First-principles data

Compound  Symmetry  Theory  Remark  Result  experiment
K₂Si₄O₉ wadeite  -  PBE  -  energy of formation -2.60 eV/atom  K2Si4O9 (phase not stated): formation enthalpy -4315.8 kJ/mol (298 K)
rutile RuO₂  -  revPBE+D3  -  volume 10.5 Å³/atom  volume 10.45 Å³/atom (diffraction)
cerussite (PbCO₃)  -  B3LYP  -  volume 14.2 Å³/atom  volume 13.50 Å³/atom (diffraction)
orthorhombic SiS₂  -  HSE06  -  lattice constant a 6.285 Å; lattice constant b 10.923 Å; lattice constant c 5.562 Å  a = 5.564 Å (structure determination, on the paper's own axes)
Rb2CO3  P21/c  rev-vdW-DF2  -  lattice constant a 5.887 Å; lattice constant b 10.153 Å; lattice constant c 7.189 Å; cell angle β 98.95 degrees  -
rock salt CaO  -  BLYP  of the electrons alone, at long wavelengths  refractive index 1.92; birefringence 0.000  refractive index 1.838 (free lime in clinker)
orthorhombic Cu₂Cs₃I₅  Pnma, orthorhombic  B3LYP  -  lattice constant a 10.753 Å; lattice constant b 12.004 Å; lattice constant c 15.304 Å  a = 10.147, b = 11.675, c = 14.386 Å (diffraction, on the paper's own axes)
L10 PtMn  -  PBE  -  lattice constant a 2.806 Å; lattice constant c 3.719 Å  a = 2.83, c = 3.665 Å (L1_0, primitive tetragonal cell)
hexagonal NiS  -  vdW-DF-cx  -  elastic constant C33 232 GPa; elastic constant C44 12.4 GPa; elastic constant C66 22.0 GPa  -
tetragonal CsO₂  I4/mmm, tetragonal  AM05  -  lattice constant a 4.413 Å; lattice constant c 7.285 Å  a = 4.469, c = 7.324 Å (295 K, synchrotron X-ray powder diffraction)
wurtzite InN  P6₃mc, hexagonal  HSE06  -  volume 15.4 Å³/atom  volume 15.39 Å³/atom (diffraction)
rock salt SrSe  Fm3̄m, cubic  vdW-DF2  -  computed least direct gap 2.66 eV  smallest direct gap 4.47 eV (NaCl structure, 2 K, at X)
cotunnite-type PbBr2  Pnma  PET-MAD (a learned potential that was trained on r2SCAN), at its own relaxed structure and not DFT's  -  energy of formation -1.06 eV/atom  formation enthalpy -278.7 kJ/mol (orthorhombic, 298 K)
tetragonal AgZr₂  I4/mmm, tetragonal  r2SCAN-L  -  energy of formation -0.08 eV/atom  -
KInSe2  C2/c  PBEsol  -  energy of formation -0.88 eV/atom  -
marcasite-type RuP₂  Pnnm, orthorhombic  optB88-vdW  -  energy of formation -0.60 eV/atom  -
K2CuGa3Se6  C2/c  HSE06+D3  -  volume 25.1 Å³/atom  volume 26.18 Å³/atom (293 K, diffraction)
trigonal Te  -  PBEsol  -  volume 32.0 Å³/atom  volume 33.77 Å³/atom (diffraction)
HgCdSBr  Cmmm  PBE+D3  -  energy of formation -0.26 eV/atom  -
InF3  R-3c  optB88-vdW  -  lattice constant a 5.206 Å; lattice constant c 14.797 Å  a = 5.41, c = 14.377 Å (diffraction)
antifluorite Be2B  Fm-3m  BEEF-vdW  -  bulk modulus 152 GPa  bulk modulus 126 GPa (ceramic, ultrasonic velocity)
A15 Nb₃Ge  -  AM05  -  volume 16.6 Å³/atom  volume 17.25 Å³/atom (diffraction)
perovskite ZrBaS₃  -  r²SCAN  -  energy of formation -2.14 eV/atom  -
tetragonal Ga₅Ba₄LiSe₁₂  P4̄2₁c, tetragonal  HSEsol  -  computed least direct gap 2.90 eV  -